Calculated properties

TiN (titanium nitride), using the HfN cell parameters
functional: RPBE
electronic DOS in a window of about ±0.2 eV centered on the Fermi energy: 0.595 states/eV per atom
average Fermi velocity: 5.371 10⁵ m/s
intraband plasma frequency ωp (isotropic average): 6.264 eV
product of resistivity and electron mean free path, averaged over directions: 6.964 10⁻¹⁶ Ω m²
observed: unstrained TiN (Fm-3m): plasma energy 7 eV

hexagonal Nb₃MoN₄ in P6̄m2
functional: DFT-r2SCAN
electronic DOS in a window of about ±0.2 eV centered on the Fermi energy: 0.264 states/eV per atom
Hill shear modulus: 191.0 GPa
E_Hill: 482.4 GPa
elastic stiffness constant C11: 618.4 GPa
elastic stiffness constant C12: 221.6 GPa
elastic stiffness constant C13: 180.4 GPa

trigonal RuIr in P3̄m1
functional: DFT-PBEsol
electronic DOS in a window of about ±0.2 eV centered on the Fermi energy: 0.849 states/eV per atom
average Fermi velocity: 5.376 10⁵ m/s
Hill shear modulus: 180.4 GPa
E_Hill: 465.8 GPa
elastic stiffness constant C11: 660.5 GPa
elastic stiffness constant C12: 218.2 GPa

delta′-niobium nitride
functional: vdW-DF
electronic DOS in a window of about ±0.2 eV centered on the Fermi energy: 0.210 states/eV per atom
average Fermi velocity: 4.110 10⁵ m/s

δ-tungsten carbide, under biaxial strain of +3% in the (0001) plane, other dimensions fixed
functional: DFT-r2SCAN
electronic DOS in a window of about ±0.2 eV centered on the Fermi energy: 0.148 states/eV per atom
intraband plasma frequency ωp (isotropic average): 3.049 eV
intraband plasma frequency ωp (E ∥ ab): 3.244 eV
ωp ∥ c: 2.617 eV
product of resistivity and electron mean free path, averaged over directions: 28.14 10⁻¹⁶ Ω m²
in-plane ρλ product: 24.73 10⁻¹⁶ Ω m²

rhombohedral In₂NP in R3m
functional: DFT-PBE
electronic DOS in a window of about ±0.2 eV centered on the Fermi energy: 0.120 states/eV per atom

body-centered tetragonal indium
functional: WC
electronic DOS in a window of about ±0.2 eV centered on the Fermi energy: 0.450 states/eV per atom
average Fermi velocity: 15.07 10⁵ m/s
intraband plasma frequency ωp (isotropic average): 10.56 eV
intraband plasma frequency ωp (E ∥ ab): 10.70 eV
ωp ∥ c: 10.26 eV
product of resistivity and electron mean free path, averaged over directions: 7.143 10⁻¹⁶ Ω m²
observed: plasma energy 10.9 eV (unrestricted Drude plus two-Lorentz fit)

half-Heusler LiInGe
functional: DFT-PBEsol
electronic DOS in a window of about ±0.2 eV centered on the Fermi energy: 0.042 states/eV per atom
Hill shear modulus: 36.51 GPa
E_Hill: 87.53 GPa
elastic stiffness constant C11: 90.58 GPa
elastic stiffness constant C12: 27.36 GPa
elastic stiffness constant C44: 40.20 GPa

Hf2TiN3 in P-3m1, on the lattice of Hf2ZrN3
functional: DFT-PBEsol
electronic DOS in a window of about ±0.2 eV centered on the Fermi energy: 0.375 states/eV per atom

rocksalt zirconium carbide in Fm3̄m, pressurized to 12 GPa
functional: SCAN
electronic DOS in a window of about ±0.2 eV centered on the Fermi energy: 0.131 states/eV per atom

cubic Li (lithium) in Fm3̄m
functional: DFT (LDA)
electronic DOS in a window of about ±0.2 eV centered on the Fermi energy: 0.488 states/eV per atom
average Fermi velocity: 7.859 10⁵ m/s
Hill shear modulus: 7.13 GPa
E_Hill: 18.67 GPa
elastic stiffness constant C11: 18.96 GPa
elastic stiffness constant C12: 14.85 GPa
observed: Li (Im-3m): shear modulus 4.4 GPa (Voigt-Reuss-Hill average of measured elastic constants); Li (bcc, Im-3m): Young's modulus 11 GPa (298 K)

rhombohedral Nb₃CN in R3m, using the Zr₃CN cell parameters
functional: DFT-PBE
electronic DOS in a window of about ±0.2 eV centered on the Fermi energy: 0.714 states/eV per atom

Ti2AlC MAX phase in P63/mmc, -1.5% biaxial strain in the (0001) plane
functional: DFT-PBE
electronic DOS in a window of about ±0.2 eV centered on the Fermi energy: 0.374 states/eV per atom
elastic strain energy: 7.087 meV atom⁻¹
⟨σ∥⟩ (tension positive): -5.372 GPa

tetragonal Ti₂HfC₂N in I4mm
functional: DFT (LDA)
electronic DOS in a window of about ±0.2 eV centered on the Fermi energy: 0.260 states/eV per atom

tetragonal TiVB₂ in P4/mmm, using the TiVC₂ cell parameters
functional: DFT (LDA)
electronic DOS in a window of about ±0.2 eV centered on the Fermi energy: 0.328 states/eV per atom
average Fermi velocity: 6.504 10⁵ m/s

cubic HfPd₂Li in Fm3̄m
functional: DFT-r2SCAN
electronic DOS in a window of about ±0.2 eV centered on the Fermi energy: 0.562 states/eV per atom
average Fermi velocity: 6.339 10⁵ m/s